Calculated properties

- CsAu4Sn2 in Fmm2, (010) surface, another cut: r2SCAN surface energy 0.37 J/m2
- Ti2Ni2In in P4/mbm, No. 127: r2SCAN formation energy from the elements -0.44 eV atom⁻¹
- Y2BrF5 in P21/c, No. 14: r2SCAN+rVV10 hole self-trapping energy 0.91 eV, self-trapped hole (STH) level above E_v 2.49 eV
- LaBiO2Se in I4mm: r2SCAN+D4 volume per atom 19.3 Å³/atom
- Cs2YbI2Br2(001) in I4/mmm, No. 139: r2SCAN+rVV10 surface energy 0.14 J/m2
- thallium-doped SnS with a dopant concentration of 10^17.7 cm⁻³, grown at 360 °C and anion share 1: HSE (33% exact exchange) defect energies in mass action (remark: in holes, at the solubility limit) log10 of the doping limit in cm⁻³ 19.22
- lanthanum zinc titanate in R-3, No. 148: HSE06 calculated minimum direct band gap 4.85 eV; vs expt.: La2ZnTiO6 (P21/c): band gap 3.9 eV (powder, diffuse reflectance)
- LaRu2P in Cmcm: r2SCAN (remark: the magnetic order is undecided) highest magnetic moment on any atom 0.32 μB, ferromagnetic stabilization energy relative to the lowest competing magnetic order -4 meV per magnetic atom
- ZrO2: monoclinic ZrO2 with 1 C and 2 Y added, and 2 Zr removed, structure d07d5f: r2SCAN energy change from the start -1.00 eV
- rock-salt strontium selenide: r2SCAN volume per atom 30.9 Å³/atom; vs expt.: volume 30.23 Å³/atom (diffraction)
- Rb2CaHf11N16 in P2/m, No. 10: HSE06 calculated minimum direct band gap 0.91 eV
- TiN(001) surface with an additional 1 Al and 2 H (configuration 533273): PBEsol energy change from the start -6.24 eV
- Sb2TeS2 in Pnma, No. 62: HSE06 calculated E_gap 0.96 eV
- HfTeSe in P3m1, No. 156: optB86b-vdW sliding barrier ΔE_slide 1.10 meV/Å², interlayer sliding barrier (at the harder gap if there are two) 1.61 meV/Å²
- yttrium orthoaluminate in R-3c, No. 167: r2SCAN+rVV10 formation energy from the elements -3.69 eV atom⁻¹; vs expt.: YAlO3 (perovskite, Pnma): formation enthalpy -1813.4 kJ/mol (298 K)
- GeO2 in Pmmn: HSE06+D3 calculated E_gap 4.55 eV; vs expt.: GeO2 (rutile, P42/mnm): band gap 4.68 eV (10 K, optical absorption)
- LiSiBO4 in R3: r2SCAN magnetic moment per atom 0.00 μB/atom
- Ba2P in P-3m1, (0001) surface: r2SCAN+rVV10 vacuum work function 2.89 eV
- Cu2O, doped with 10^15 cm⁻³ Na, grown at 1100 °C with anion share 1: HSE06 with PBEsol spin-orbit and vibrational shifts acceptor ionization energy 0.145 eV
- ZrVP(100) in Pnma, No. 62: r2SCAN+rVV10 surface energy 2.72 J/m2
- silver gallium telluride in I-42d, No. 122: r2SCAN+rVV10 magnetic moment per atom 0.00 μB/atom
- La2PTe in R-3m, (10-17) surface: PBE vacuum work function 3.25 eV
- SrLaGe in Pnma, No. 62: r2SCAN (remark: the magnetic order is undecided) highest magnetic moment on any atom 0.05 μB, μ_0M 0.04 T, Fermi-level spin polarization magnitude 16 %, ferromagnetic stabilization energy relative to the lowest competing magnetic order 2 meV per magnetic atom
- Si: silicon with 2 B added and 3 Si removed, in charge state −2, structure 3eaf40: PBEsol energy change from the start -0.37 eV
- Pd6Ge2P in P-6, No. 174: r2SCAN volume per atom 14.8 Å³/atom
- AgNbOF4(100) in C2, No. 5: r2SCAN+rVV10 surface energy 0.28 J/m2
- Al43Ga3In2N48 doped with oxygen: HSE (32% exact exchange) with Kumagai-Oba charge correction (+/−) CTL depth 0.223 eV, optical ionisation energy 1.83 eV
- Ca impurity in 400-nm-thick Ga20In16N36 with a doping concentration of 3 × 10¹⁶ cm⁻³: drift-diffusion with HSE06 capture coefficients and PBE+U band edges corrected to HSE06 OCV 1.43 V
- AgAlP2S6 in C2, No. 5: rev-vdW-DF2 magnetic moment per atom 0.00 μB/atom
- Ca5Sb3F in P63/mcm, No. 193, ion: Ca, by: vacancy, directions: 1: a learned potential (on structures that it relaxed and DFT didn't) MLIP energy barrier for calcium migration via the vacancy mechanism 0.75 eV
- CaSi2 in I41/amd, (110) surface: r2SCAN surface energy 0.78 J/m2
- Bi2PoO4Cl2 in I4/mmm, No. 139: r2SCAN+rVV10 volume per atom 16.8 Å³/atom